Within r2SCAN, tetragonal magnesium gold zinc selenide (MgAuZn$_2$Se$_4$) in I$\bar{4}$2m (biaxially strained by +2.4% in the (001) plane) (remark: without LO-TO splitting) is found to have a top optical phonon of 279 cm-1. Within PET-MAD-S 1.6 (machine-learned potential), Cu3AsSe3S in R3m (at 2 GPa) (remark: without LO-TO splitting) is found to have a top optical phonon of 308 cm-1. tetragonal Ag$_4$NiAu intermetallic in P4/mmm was studied in MACE-MPA-0 (machine-learned potential) (remark: without LO-TO splitting), where its top optical phonon equals 176 cm-1. Within PET-OMat-S (machine-learned potential), TaRu2Co in P4/mmm (remark: without LO-TO splitting) is found to have a top optical phonon of 207 cm-1. Within LDA, orthorhombic potassium silver titanium sulfide (K$_2$Ag$_2$TiS$_4$) in C222 (remark: without LO-TO splitting) is found to have a top optical phonon of 421 cm-1. Within PBEsol, Pb2Sb2O4BrCl in Amm2 (-1.6% uniaxial strain along [001]) (remark: without LO-TO splitting) is found to have a top optical phonon of 547 cm-1. ZrNiGe half-Heusler (biaxially strained by +3% in the (001) plane) was studied in SG4 (remark: without LO-TO splitting), where its top optical phonon equals 247 cm-1. monoclinic scandium oxide (Sc$_2$O$_3$) in C2/m was studied in PBEsol (remark: without LO-TO splitting), where its top optical phonon equals 665 cm-1. Measurements on Sc2O3 (Ia-3) find a highest zone-centre phonon of 669 cm⁻¹ (powder, Raman). Within r2SCAN, tetragonal manganese arsenide (Mn$_2$As) in P4/nmm (cell parameters taken from Mn$_2$Sb) (remark: doubtful; without LO-TO splitting) is found to have a top optical phonon of 196 cm-1. Within PET-OMAD-S+D3(BJ) (machine-learned potential), Ba2HfSe4 in I4/mmm (+1.5% biaxial strain in the (001) plane, other dimensions held) (remark: without LO-TO splitting) is found to have a top optical phonon of 235 cm-1. cubic MgNbCu$_4$ intermetallic in F$\bar{4}$3m was studied in PBEsol (remark: without LO-TO splitting), where its top optical phonon equals 343 cm-1. zinc blende CdTe in F$\bar{4}$3m (+3% [001]/[110] shear strain) was studied in r2SCAN (remark: without LO-TO splitting), where its top optical phonon equals 137 cm-1. Experimentally, unstrained CdTe (F-43m) has a highest zone-centre phonon of 141 cm⁻¹ (Raman scattering).